1. ZrHf4N5 (R-3m, #166): GGA-PBE cell volume per atom 11.8 Å³ per atom
2. SnSi4C2Ge3 (Cm, #8), [001] axis strained by +2%, remaining dimensions unchanged: PET-OMat-S (machine-learned potential) strain energy 4.453 meV/atom, longitudinal stress in uniaxial tension (+) or compression (−) 4.053 GPa
3. Sr2CaO3 (P-3m1, #164): revPBE+D3 electron effective mass 0.52 m_0
4. cubic strontium titanium trioxide, [110], [001] shear strain component = +2.25%: r²SCAN strain energy 2.297 meV/atom, shear stress τ 2.744 GPa
5. AlN (aluminium nitride) (P-6m2, #187), initialized in the WC-type phase: r²SCAN+rVV10 formation energy -0.81 eV/atom [expt.: AlN (P63mc): formation enthalpy = -318 kJ/mol (298.15 K)]
6. SnSi3CGe3 (Amm2), -2% uniaxial strain along [010]: PW91+SOC calculated E_gap 0.00 eV
7. 3C-SiC (F-43m), +2.25% biaxial strain in the (110) plane: GGA-PBE cell volume per atom 10.9 Å³ per atom [expt.: unstrained SiC (F-43m): volume = 10.35 Å³/atom (diffraction)]
8. CoPt2NiSi4 (Pm, #6): r²SCAN mean bond length between the Ni site and its 10 nearest neighbours 2.537 Å